Calculated properties

Formula & Symmetry & System & experiment & Theory & Remark & Result \\
\hline
Li$_2$MgSnSe$_4$ & P2/m & - & - & DFT (LDA) & doubtful: it includes the strain energy of another functional's geometry & ΔH$_f$ -0.92 eV per atom \\
TiRhGa & P63/mmc & - & - & PBEsol+SOC & - & ΔH$_f$ -0.76 eV per atom \\
MgAl2Si2 & P-3m1 & - & MgAl2Si2 (P-3m1): a = 4.05, c = 6.74 Å (nanostructure) & DFT-r2SCAN & - & ρ 2.341 g cm⁻³; mean nearest-neighbor separation 2.557 angstrom; unit-cell edge length a 4.064 angstrom; c-axis lattice parameter 6.670 angstrom; ⟨d⟩ from the Mg site to its 6 NNs 2.861 angstrom \\
TiGeAs & P4/nmm & - & - & PBEsol+DMFT & - & largest persistent d-electron local moment in the paramagnet 0.050 Bohr magnetons; maximum equal-time d-shell moment 1.608 Bohr magnetons; quasiparticle mass enhancement 1/Z 1.090 \\
Cu$_3$AsS$_4$ & P$\bar{4}$3m & biaxially strained by +2% in the (111) plane & - & DFT-r2SCAN & - & density of states within about 0.2 eV of the Fermi energy 0.323 states/eV per atom; E(ε) − E(0) 6.566 meV per atom; mean in-plane stress (negative in compression) 2.678 GPa \\
Rb$_2$ThPbS$_4$ & P2/m & - & - & DFT-PBEsol & - & ΔH$_f$ -1.43 eV per atom \\
BaAg3Ga & I4mm & - & - & DFT-PBEsol & - & mean atomic volume 23.2 A^3/atom \\
Mg$_2$ZnO$_3$ & P$\bar{6}$m2 & biaxially strained by +2% in the (0001) plane & - & DFT-PBEsol & - & E(ε) − E(0) 6.064 meV per atom; mean in-plane stress (negative in compression) 4.362 GPa \\